hybrid DFT (HSE06) run on half-Heusler TiIrSb in F-43m finished: computed band gap = 1.73 eV; vs experiment: optical gap = 2.4 eV (diffuse reflectance)
r²SCAN+rVV10 run on Ag2ZnGeTe4 in I-4 finished: computed band gap = 0.38 eV
hybrid DFT (HSE06) run on FeIr5 in Cmmm finished: computed band gap = 0.00 eV
hybrid DFT (HSE06) run on Al5P2As2Bi in R3m (remark: doubtful) finished: computed band gap = 0.29 eV
r²SCANh run on alpha-GeS, +0.8% [001] uniaxial strain finished: computed band gap = 1.85 eV; vs experiment: unstrained GeS (orthorhombic layered, Pnma): band gap = 1.69 eV (80 K, optical absorption)
SCAN+rVV10 run on MgSiAsP in I212121 finished: computed band gap = 1.52 eV
N12-SX run on YInSTe in R3m finished: computed band gap = 1.63 eV
BEEF-vdW run on ScRh2Cu in P4/mmm finished: computed band gap = 0.00 eV
hybrid DFT (HSE06) run on Al5P4As in I-4m2, -2.4% [100] uniaxial strain finished: computed band gap = 1.96 eV
hybrid DFT (HSE06) run on CsFeF6 in R-3m (remark: doubtful: two programs disagree under PBEsol) finished: computed band gap = 4.10 eV
SCAN run on Cd2Pb2SeTe3 in R3m finished: computed band gap = 0.95 eV
hybrid DFT (HSE06) run on Sr2SnTe3 in C2/m finished: computed band gap = 1.85 eV
HSE12s run on Cu3ZnGa2 in P4/mmm finished: computed band gap = 0.00 eV
r²SCANh run on scheelite-type ScVO4 in I41/a, +1.5% biaxial strain in the (001) plane, other dimensions held finished: computed band gap = 3.70 eV; vs experiment: unstrained ScVO4 (I41/amd): optical gap = 3.49 eV (77 K, lowest band of the luminescence excitation spectrum)
hybrid DFT (HSE06) run on Sc2AgGa3 in Pmm2, under an applied pressure of 8 GPa finished: computed band gap = 0.00 eV
r²SCAN+D3(BJ)-ATM run on MgAcGeBr in R-3m, under an applied pressure of 1 GPa finished: computed band gap = 1.13 eV
hybrid DFT (HSE06) run on Pb3MgS2Se2 in R-3m finished: computed band gap = 0.66 eV
DD-r²SCANH+SOC run on Cs2SnBrI3 in Immm finished: computed band gap = 1.52 eV
DFT (r2SCAN) run on Cd3PbSe4 in Pmmm finished: computed band gap = 0.00 eV
evGW0@PBEsol run on Cd2ZnSe3 in Cc finished: computed band gap = 1.51 eV; vs experiment: Cd2ZnSe3 (alloy, P63mc): band gap = 1.99 eV (295 K, photoluminescence)
hybrid DFT (HSE06) run on MgZnCd2Te4 in Cm, (010) plane strained biaxially by +3% finished: computed band gap = 1.62 eV
hybrid DFT (HSE06) run on LuSeF in P4/nmm finished: computed band gap = 1.99 eV
hybrid DFT (HSE06) run on CsCuC2 in P4/mmm finished: computed band gap = 2.92 eV
hybrid DFT (HSE06) run on CsAgBr2 in P4/nmm finished: computed band gap = 3.06 eV
hybrid DFT (HSE06) run on Zn2AlPN4 in I-4 finished: computed band gap = 4.42 eV
HISS run on CsIF6 in R-3 finished: computed band gap = 5.81 eV
DFT (LDA) run on ZnTe in R3m finished: computed band gap = 1.40 eV; vs experiment: ZnTe (F-43m): band gap = 2.26 eV
hybrid DFT (HSE06) run on Mg5S3Se2 in Cm, (001) plane strained biaxially by -1.2% finished: computed band gap = 3.85 eV
LC-ωPBE run on Al4SbAs3 in P-43m finished: computed band gap = 5.47 eV
hybrid DFT (HSE06) run on chalcopyrite CuAlS2, +3% [001] uniaxial strain finished: computed band gap = 3.15 eV; vs experiment: unstrained CuAlS2 (I-42d): band gap = 3.5 eV (optical absorption and thermoreflectance)
OFR2 run on MoGaN2 in P3m1 finished: computed band gap = 0.00 eV
hybrid DFT (HSE06) run on NaSr2LaSe4 in P2/m, -1.5% biaxial strain in (001), no Poisson relaxation finished: computed band gap = 2.21 eV